Computed values

DFT-r2SCAN predicts that ThMo6Se2S6 (R-3) (temperature: 300) has a lattice thermal conductivity along c at 300 K by the Boltzmann equation in r2SCAN of 4.05 W/(m K).
DFT-r2SCAN gives tetragonal HfSiO₄ (hafnium orthosilicate) (I4₁/amd) (temperature: 300) a lattice thermal conductivity along c at 300 K by the Boltzmann equation in r2SCAN of 22.23 W/(m K) and a ratio of the lattice thermal conductivity to the linear expansion at 300 K in r2SCAN of 7.23 MW/m. When it is measured, the thermal conductivity is 11 W/(m K) (polycrystal, 295 K).
DFT-r2SCAN gives orthorhombic SnZrO₄ (Pmmm) (temperature: 300) a lattice thermal conductivity along c at 300 K by the Boltzmann equation in r2SCAN of 30.86 W/(m K).
DFT-r2SCAN gives GaAl(BO3)2 (R-3) (temperature: 300) a lattice thermal conductivity along c at 300 K by the Boltzmann equation in r2SCAN of 19.52 W/(m K).
DFT-r2SCAN gives MgSb2O6 (P42/mnm) (temperature: 300) a lattice thermal conductivity along c at 300 K by the Boltzmann equation in r2SCAN of 32.96 W/(m K).
DFT-r2SCAN predicts that SnTa2O6 (C2/c) (temperature: 300) has a lattice thermal conductivity along c at 300 K by the Boltzmann equation in r2SCAN of 4.03 W/(m K).
DFT-r2SCAN predicts that AlAsO4 (I41md) (temperature: 300, grain: 20) has a lattice thermal conductivity along c at 300 K by the Boltzmann equation in r2SCAN of 31.23 W/(m K).
r²SCAN+rVV10 predicts that rhombohedral SnAl₄GeSb₄ (R3m) (temperature: 300) has a lattice thermal conductivity along c at 300 K by the Boltzmann equation in r2SCAN of 25.80 W/(m K).
DFT-r2SCAN predicts that gamma-samarium metaborate (temperature: 300) has a lattice thermal conductivity along c at 300 K by the Boltzmann equation in r2SCAN of 9.46 W/(m K) and a rise in the lattice thermal conductivity in r2SCAN at 300 K with one isotope of each element of 4.8 %.
DFT-r2SCAN predicts that tetragonal IrCoTi₂Li₂Si₂ (I4̄2d) (temperature: 300) has a lattice thermal conductivity along c at 300 K by the Boltzmann equation in r2SCAN of 11.59 W/(m K).
DFT-r2SCAN predicts that triclinic Nb₃CuO₈ (P1̄) (temperature: 300) has a lattice thermal conductivity along c at 300 K by the Boltzmann equation in r2SCAN of 2.78 W/(m K).
DFT-r2SCAN gives tetragonal PdIBr (P4₁2₁2) (temperature: 300) a lattice thermal conductivity along c at 300 K by the Boltzmann equation in r2SCAN of 0.61 W/(m K).
DFT-r2SCAN predicts that orthorhombic TaCu₃Te₂Se₂ (Cmm2) (temperature: 300) has a lattice thermal conductivity along c at 300 K by the Boltzmann equation in r2SCAN of 4.01 W/(m K).
DFT-r2SCAN predicts that zinc-blende cadmium(II) selenide (temperature: 300) has a lattice thermal conductivity along c at 300 K by the Boltzmann equation in r2SCAN of 8.25 W/(m K). When CdSe (hexagonal, point group 6mm, P63mc) is measured, the thermal conductivity is 6.9 W/(m K) (single crystal, along c, 293 K).
DFT-r2SCAN gives G-La2Si2O7 (P21/c) (temperature: 300) a lattice thermal conductivity along c at 300 K by the Boltzmann equation in r2SCAN of 1.61 W/(m K).
r²SCAN+rVV10 predicts that MgGe3Te4 (R3m) (temperature: 300) has a lattice thermal conductivity along c at 300 K by the Boltzmann equation in r2SCAN of 2.30 W/(m K).
DFT-r2SCAN predicts that monoclinic Pt₃Mg₂O₈ (C2/m) (temperature: 300) has a lattice thermal conductivity along c at 300 K by the Boltzmann equation in r2SCAN of 40.47 W/(m K).
r²SCAN+rVV10 predicts that 2H-gallium(III) arsenide (temperature: 300) has a lattice thermal conductivity along c at 300 K by the Boltzmann equation in r2SCAN of 37.81 W/(m K) and a rise in the lattice thermal conductivity in r2SCAN with dispersion forces at 300 K with one isotope of each element of 2.0 %. Experimentally, GaAs (F-43m) has a thermal conductivity of 0.46 W/(cm K) (300 K).
DFT-r2SCAN gives tetragonal ZrGeO₄ (zirconium orthogermanate) (I4₁/amd) (temperature: 300) a lattice thermal conductivity along c at 300 K by the Boltzmann equation in r2SCAN of 15.72 W/(m K) and a ratio of the lattice thermal conductivity to the linear expansion at 300 K in r2SCAN of 5.30 MW/m.
DFT-r2SCAN gives trigonal CaAs₂O₆ (P3̄1m) (temperature: 300) a lattice thermal conductivity along c at 300 K by the Boltzmann equation in r2SCAN of 7.79 W/(m K).
r²SCAN+rVV10 gives rock-salt magnesium telluride (temperature: 300) a lattice thermal conductivity along c at 300 K by the Boltzmann equation in r2SCAN of 5.14 W/(m K).
DFT-r2SCAN gives Cs4MgBi2 (R-3m) (temperature: 300) a lattice thermal conductivity along c at 300 K by the Boltzmann equation in r2SCAN of 0.33 W/(m K).
DFT-r2SCAN predicts that trigonal TaSnInO₆ (P312) (temperature: 300) has a lattice thermal conductivity along c at 300 K by the Boltzmann equation in r2SCAN of 18.05 W/(m K).
r²SCAN+rVV10 predicts that monoclinic Te₈Se (C2) (temperature: 300) has a lattice thermal conductivity along c at 300 K by the Boltzmann equation in r2SCAN of 1.15 W/(m K).
r²SCAN+rVV10 predicts that trigonal SnGa₃NaP₄ (P3m1) (temperature: 300) has a lattice thermal conductivity along c at 300 K by the Boltzmann equation in r2SCAN of 1.81 W/(m K).
DFT-r2SCAN gives NaCaLuZn3O6 (P212121) (temperature: 300) a lattice thermal conductivity along c at 300 K by the Boltzmann equation in r2SCAN of 1.38 W/(m K).
DFT-r2SCAN predicts that orthorhombic Pd₃Cs₂Te₄ (Fmmm) (temperature: 300) has a lattice thermal conductivity along c at 300 K by the Boltzmann equation in r2SCAN of 0.23 W/(m K).
r²SCAN+rVV10 predicts that monoclinic CsSbAs (C2/m) (temperature: 300) has a lattice thermal conductivity along c at 300 K by the Boltzmann equation in r2SCAN of 0.70 W/(m K).
DFT-r2SCAN predicts that MgGeTeO6 (P312) (temperature: 300, grain: 20) has a lattice thermal conductivity along c at 300 K by the Boltzmann equation in r2SCAN of 30.74 W/(m K).
DFT-r2SCAN predicts that Lu2O3 (R-3c) (temperature: 300) has a lattice thermal conductivity along c at 300 K by the Boltzmann equation in r2SCAN of 15.26 W/(m K). In the lab, Lu2O3 (Ia-3) shows a thermal conductivity of 12.5 W/(m K) (295 K).
DFT-r2SCAN gives LiTaOsSi (F-43m) (temperature: 300) a lattice thermal conductivity along c at 300 K by the Boltzmann equation in r2SCAN of 27.36 W/(m K).
DFT-r2SCAN predicts that half-Heusler CoZrSb (temperature: 300) has a lattice thermal conductivity along c at 300 K by the Boltzmann equation in r2SCAN of 26.31 W/(m K). Experimentally, it has a thermal conductivity of 19 W/(m K) (polycrystal, 295 K).